Calculated properties

ScRhNi4 in F-43m, neutral Sc vacancy, 24-atom cell
functional: LDA
DOS within ~0.4 eV of EF: 1.787 states/eV per atom
spin polarization near the Fermi level: -18.05 %
total spin magnetic moment of the cell: 5.803 μB
maximum local spin moment: 0.344 μB

Ti₂C (dititanium carbide) in No. 141
functional: r²SCAN
DOS within ~0.4 eV of EF: 0.491 states/eV per atom

Co3PdNi2 in P3m1
functional: r²SCAN
ΔHf: 0.1 eV/atom

Na₃Ba₂CaSb₂Bi in No. 38
functional: PET-OMAD-S+D3(BJ) (machine-learned potential)
average volume per atom: 30 Å³/atom

Sn4TeS7 in P3m1, sheet, 2 layers
functional: GW (G₀W₀@r2SCAN)
calculated energy gap: 1.9 eV

Li₂HgBr₄ in No. 111
functional: HSE06
calculated width of the largest electronic gap close to EF: 3.360 eV
calculated occupied-unoccupied gap: 3.360 eV

Na₃Ca₃AlSb₄ in No. 186, neutral Na vacancy defect, 44-atom simulation cell
functional: HSE06
remark: doubtful
total spin magnetic moment of the cell: 0.500 μB
maximum local spin moment: 0.032 μB

Ru₆Pt in No. 12, neutral C interstitial, 35-atom cell, Ru-rich growth conditions
functional: PET-MAD-S 1.6 (machine-learned potential)
formation enthalpy: 0.5 eV

ZrTiSn₂Te₈ in No. 8
functional: r2SCAN+rVV10
formation energy referenced to the Cmc21 phases of TiSnTe₄ and ZrSnTe₄: 1.705 meV atom⁻¹

Ba₂PdGe(11-20) surface in No. 160, 4.5 Å slab
functional: PET-MAD-S 1.6 (machine-learned potential)
specific surface energy: 0.5 J/m²

AlPSe₃ in No. 12, neutral antisite Se on the P sublattice, 30-atom supercell, referenced to the pure elements
functional: SCAN+rVV10
remark: doubtful: it includes the strain energy of another functional's geometry
formation enthalpy: 0.7 eV

AgCd2AlS4 in I-42m
functional: PET-OMat-S (machine-learned potential)
ΔHf: -0.7 eV/atom

NbRh in No. 51
functional: r²SCAN
average volume per atom: 16 Å³/atom
experimental value: volume 15.25 Å³/atom (diffraction)

CdZnS₂ in No. 156, neutral Cd vacancy defect (site 2 of 3), 36-atom supercell, referenced to the pure elements
functional: GGA-PBEsol
formation enthalpy: 3.6 eV

AuGa(100) surface in No. 62, 12.1 Å slab
functional: GGA-PBEsol
vacuum work function: 4.6 eV

Y₆As₅S in No. 12, neutral Y vacancy defect (site 2 of 2), 36-atom supercell, referenced to the pure elements
functional: r²SCAN
formation enthalpy: 4.9 eV

TiCo₂Pt in No. 123, Au substitutional on Pt, dopant: Au, 25%
functional: WC
DOS within ~0.4 eV of EF: 0.879 states/eV per atom
spin polarization near the Fermi level: -58.55 %
total spin magnetic moment of the cell: 6.131 μB
maximum local spin moment: 0.966 μB

HfFeB4 in Cmmm, S substituting for B (site 2 of 3), 1 in 16
functional: PBEsol+DMFT
long-time d-shell moment in the paramagnet (maximum over sites): 0.276 μB
largest equal-time local magnetic moment of any d shell: 1.687 μB

Y₂LuSc₃Pd₆ in No. 71
functional: PET-OMAD-S (machine-learned potential)
bulk modulus K: 103 GPa

Ir₂PdNi(11-20) surface in No. 166, 5.4 Å slab
functional: r²SCAN
DOS within ~0.2 eV of EF: 1.624 states/eV per atom

ZnGa₂Se₄ (zinc gallium selenide) in No. 111, As substitutional on Se, 1-in-16 replacement
functional: r²SCAN
substitution energy: 1.6 eV

YNi₂In(10-10) surface in No. 194, 3.8 Å slab
functional: r²SCAN
vacuum work function: 3.1 eV

TiAuZn2 in F-43m
functional: rev-vdW-DF2
DOS within ~0.2 eV of EF: 0.494 states/eV per atom
mean Fermi velocity ⟨vF⟩: 4.019 10⁵ m/s

Sr3InAlSi2 in Imm2, (010) surface, 9.5 Å film
functional: r2SCAN+SOC
calculated energy gap: 0.0 eV

Ca₆Pt₅Ag, (010)-oriented film, thickness ≈ 7 Å, indexed as {110} in the underlying cubic cell
functional: r²SCAN
remark: doubtful
vacuum work function: 3.0 eV

Al5P2Sb3 in I-4m2, As substituting for P, 1 in 10
functional: r2SCANh
calculated width of the largest electronic gap close to EF: 1.456 eV
calculated occupied-unoccupied gap: 1.456 eV

WAlO₄ in No. 65
functional: MS2
DOS within ~0.4 eV of EF: 0.190 states/eV per atom

4Hb-tantalum disulfide
functional: rVV10
DOS within ~0.4 eV of EF: 0.545 states/eV per atom

AlB₂N₃ in No. 186, Si substitutional on Al, dopant: Si, 25%
functional: TASK
total spin magnetic moment of the cell: 1 μB
maximum local spin moment: 0.196 μB

Gd₅V₂O₁₂ in No. 5, neutral O vacancy defect (site 6 of 6), 38-atom simulation cell
functional: HSE06
remark: doubtful
calculated width of the largest electronic gap close to EF: 2.134 eV

Zn₈S₂TeSe₅ in No. 6
functional: GGA-PBEsol
mh* (harmonic average over directions): 0.273 mₑ
median optical transition energy: 5.285 eV
formation energy referenced to the R3m phases of Zn₄STe₃ and Zn₄SSe₃: 7.951 meV atom⁻¹

Hf3Sn2S3Se7 in P3m1, neutral Se vacancy (site 5 of 7), 45-atom cell, from the pure elements
functional: rVV10
formation enthalpy: 0.9 eV